formula	symmetry	case	theory	remark	result	measured
grattarolaite (Fe3O3(PO4))	-	-	r2SCAN	-	rigidity modulus 54 GPa; elastic modulus (E) 144 GPa	-
Li5Cr2H13	P1	-	r2SCAN	-	magnetic moment per atom 0.00 μB per atom	-
TlCrS2	P-3m1, trigonal	-	r2SCAN+rVV10	-	magnetic moment per atom 0.00 μB per atom	TlCrS2 (phase not stated): saturation moment per atom 0.497 μB (powder, 3 K)
CuNbBr6	R-3	-	r2SCAN+D4	-	D_calc 5.01 g/cm3	-
KPbAs	P63/mmc, hexagonal	-	HSE06	-	theoretical energy band gap 0.46 eV	-
Ca3Cu2O4Br2	I4/mmm	-	r2SCAN linear response	-	magnon bandwidth from linear-response theory 557 meV; θCW (linear response) -311 K; spin-wave velocity vsw from linear-response theory 172.7 km s⁻¹	-
LiCaZnO2F	P3m1, trigonal	-	HSE06	-	V/N 12.7 Å^3/atom	-
Cs2Rh3Nb3Te12	Pm, monoclinic	-	r2SCAN+rVV10	-	magnetic moment per atom 0.00 μB per atom	-
ordered BiI1.5Cl1.5	Fdd2, orthorhombic	-	LDA	-	V/N 35.4 Å^3/atom	-
Mn4Fe2Zn	I4/mmm	-	r2SCAN	-	formation energy from the elements 0.05 eV per atom	-
cubic BaZrO3	Pm-3m, cubic	-	r2SCAN+rVV10	-	D_calc 6.23 g/cm3; energy relative to competing phases -54 meV per atom; cohesive energy (E_coh) 7.02 eV per atom	density 6.23 g/cm³ (cubic perovskite, theoretical density)
GdUIr4	F-43m, cubic	-	r2SCAN	-	D_calc 17.97 g/cm3; energy relative to competing phases 19 meV per atom; cohesive energy (E_coh) 7.06 eV per atom; density of states at the Fermi level 0.86 per eV per atom	-
LaPd2Ge2	I4/mmm	-	r2SCAN	-	formation energy from the elements -0.87 eV per atom	-
cubic EuHfO3	-	-	r2SCAN	-	largest local moment 6.88 Bohr magnetons; μ0M 1.17 T; FM stabilisation energy against the most favourable competing order 3 meV per magnetic atom	-
TlSrF3	P4/nmm, tetragonal	-	r2SCAN	-	formation energy from the elements -3.29 eV per atom	-
Pm3Y2S4	P-3m1, trigonal	-	r2SCAN+rVV10	4f moments left out	magnetic moment per atom 0.12 μB per atom	-
CaAlSi	Pnma, orthorhombic	-	r2SCAN	-	magnetic moment per atom 0.00 μB per atom	-
ordered Ge0.5Si0.5HCl3	Pmn21, orthorhombic	-	r2SCAN+rVV10	-	theoretical energy band gap 5.42 eV	-
MgTiO2	Cm, monoclinic	-	r2SCANh	-	largest local moment 1.10 Bohr magnetons; μ0M 0.00 T	-
ScTiW2B6	Amm2, orthorhombic	-	r2SCAN	-	formation energy from the elements -0.78 eV per atom	-
ordered CaSe0.25S0.75	Cmmm, orthorhombic	-	r2SCAN	-	theoretical energy band gap 2.66 eV	-
CrVCl4	C2/c, monoclinic	-	r2SCAN+U	-	theoretical smallest direct band-gap energy Eg,dir 1.61 eV	-
Pb2MgTeO6	Fm-3m	element: Pb	PBEsol, harmonic	-	PBEsol frequency of the lowest zone-center optical mode (imaginary given as negative) -117 cm^-1; ω_max(Γ) (PBEsol, no NAC) 753 cm^-1; min ωph(q) over cell-doubling q (PBEsol, < 0 if imaginary) -101 cm^-1; most negative phonon frequency (PBEsol, 0 if no imaginary modes) -117 cm^-1; maximum phonon frequency (PBEsol) 753 cm^-1; PBEsol phonon frequency of the octahedral tilting mode (imaginary shown as negative) -117 cm^-1	highest zone-centre phonon 761 cm⁻¹ (powder, Raman)
Li4OsIr	P63/mmc, hexagonal	-	r2SCAN	-	formation energy from the elements -0.01 eV per atom	-